First-principles data

| Compound | Symmetry | Case | Theory | Remark | Result | experimental value |
|---|---|---|---|---|---|---|
| AlZn | #194 | - | r²SCAN | - | E_form 0.0 eV per atom | - |
| CsBr2Cl5 | #2 | - | r2SCAN+rVV10 | - | E_form -0.7 eV per atom | - |
| anhydrous lithium hydroxide | #129 | - | HSE06 | - | calculated electronic band gap 6.2 eV | - |
| WBO3 | #15 | - | r2SCAN+U | without scattering by spins | BTE-calculated LTC along the a axis at room temperature using r2SCAN+U 32.24 W m⁻¹ K⁻¹; lattice contribution to the thermal conductivity along b at room temperature (Peierls–Boltzmann equation, r2SCAN with a Hubbard U correction) 26.53 W m⁻¹ K⁻¹; phonon thermal conductivity in the c direction at room temperature from the BTE with r2SCAN+U force constants 28.14 W m⁻¹ K⁻¹; maximum directional κ_L at room temperature from the r2SCAN+U phonon Boltzmann transport equation 32.94 W m⁻¹ K⁻¹; r2SCAN+U BTE mean phonon thermal conductivity at room temperature neglecting phonon-isotope scattering 29.62 W m⁻¹ K⁻¹ | - |
| InBi | P-6m2 | - | PBEsol | - | V/N 31 Å³/atom | InBi (P4/nmm): volume = 29.88 Å³/atom (diffraction) |
| ordered Mg0.25Zn0.75Se (1 0 3) | #121 | - | r2SCAN+rVV10 | - | surface energy 0.7 J/m² | - |
| spinel ZFO (1 0 0) | #227 | - | r2SCAN+U | - | surface energy 1.3 J/m² | - |
| copper chromium diselenide | #160 | - | r2SCAN+rVV10 | - | magnetization M 0.0 μ_B/atom | - |
| ZnGa2Te4 | I-42m | (101) surface | r²SCAN | - | surface energy 0.4 J/m² | - |
| NbNaO2 | #187 | temperature: 300 | Boltzmann equation in PET-MAD, on a structure that the potential relaxed and DFT didn't | - | proportion of lattice thermal conductivity due to interband phonon tunnelling at room temperature (Boltzmann transport, machine-learned interatomic potential) 0.35 %; four-phonon scattering fraction for heat-carrying phonons at room temperature (BTE, MLIP) 7.3 %; phonon MFP at 50% of cumulative κ_L at room temperature from the Boltzmann transport equation with an MLIP 52.2 nm; phonon thermal conductivity along a at room temperature from the BTE with MLIP force constants 39.67 W m⁻¹ K⁻¹; κ_lat along the b axis at room temperature from the phonon Boltzmann equation with a machine-learned potential 39.67 W m⁻¹ K⁻¹; c-axis κ_lat at room temperature from Boltzmann transport with a machine-learned force field 10.42 W m⁻¹ K⁻¹ | - |
| AlCaGe | #189 | - | r²SCAN | - | E_form -0.5 eV per atom | - |
| CuNb2Hf | #129 | - | r²SCAN | - | magnetization M 0.0 μ_B/atom | - |
| BiNi2Hf2KSb2 | #156 | - | r²SCAN | - | V/N 24 Å³/atom | - |
| ordered In0.25Ga0.75N | #31 | temperature: 300 | r²SCAN | - | LTC in the direction of easiest heat flow at room temperature from the phonon Boltzmann equation at the r2SCAN level 84.75 W m⁻¹ K⁻¹; isotopically pure average lattice thermal conductivity at room temperature (r2SCAN, BTE) 84.98 W m⁻¹ K⁻¹; 4ph scattering rate Γ_4ph normalised by the total rate for heat-carrying modes at room temperature (BTE with r2SCAN force constants) 4.1 %; mean free path above which phonons carry half of the heat at room temperature (Boltzmann transport, r²SCAN) 392.2 nm; lattice thermal conductivity κ_a at room temperature from r2SCAN BTE calculations 79.11 W m⁻¹ K⁻¹; b-axis κ_l at room temperature obtained by solving the BTE with the r²SCAN functional 68.58 W m⁻¹ K⁻¹ | In0.25Ga0.75N (alloy, P63mc): thermal conductivity = 2.8 W/(m K) (film, 608 nm, 295 K, time-domain thermoreflectance) |
| ordered Sb2Te0.5Se2.5 | #11 | - | Meep, on r2SCAN+rVV10 with the gap of HSE06 | - | wire grid polarizer contrast ratio at 365 nm 40.9 dB; 365 nm transmittance as a wire-grid polarizer 64 % | - |
| 3R-calcium disilicide | - | - | optB86b-vdW | - | ρ 2.40 g/cm^3; decomposition energy (negative if stable) -14 meV/atom; DOS(E_F) 0.24 per eV per atom | CaSi2 (C12, R-3m): density = 2.5 g/cm³ |
| Ge2B2O7 | C2/m | - | r²SCAN | - | E_form -2.0 eV per atom | - |
| GaNaGeSe4 | #82 | - | DD-r2SCANH with spin-orbit coupling | - | calculated electronic band gap 3.3 eV | - |
| Ga2ZnGeN4 | #121 | temperature: 300 | r²SCAN | - | LTC in the direction of easiest heat flow at room temperature from the phonon Boltzmann equation at the r2SCAN level 91.88 W m⁻¹ K⁻¹; isotopically pure average lattice thermal conductivity at room temperature (r2SCAN, BTE) 98.10 W m⁻¹ K⁻¹; 4ph scattering rate Γ_4ph normalised by the total rate for heat-carrying modes at room temperature (BTE with r2SCAN force constants) 3.3 %; mean free path above which phonons carry half of the heat at room temperature (Boltzmann transport, r²SCAN) 354.7 nm; lattice thermal conductivity κ_a at room temperature from r2SCAN BTE calculations 86.99 W m⁻¹ K⁻¹; b-axis κ_l at room temperature obtained by solving the BTE with the r²SCAN functional 86.99 W m⁻¹ K⁻¹ | - |
| Zn9Be2Ca | #141 | - | r2SCAN with the coupling to phonons | - | r2SCAN Sommerfeld coefficient 5.93 mJ/(mol K²) | - |
| lanthanum(II) fluoride | #194 | - | HSE06+D3 | - | calculated electronic band gap 1.7 eV | - |
| Sn2Mg2Ca | #164 | - | r2SCAN+rVV10 | - | E_form -0.3 eV per atom | - |
| ZrBe4SrO7 | #186 | - | r²SCAN | - | V/N 9 Å³/atom | - |
| titanium sesquioxide | #15 | - | r2SCAN+U with independent particles and r2SCAN+U's gap, where absorption reaches 1 per μm | by direct transitions alone, 0.10 eV above the indirect gap | E(α = 1 μm⁻¹) 0.96 eV | - |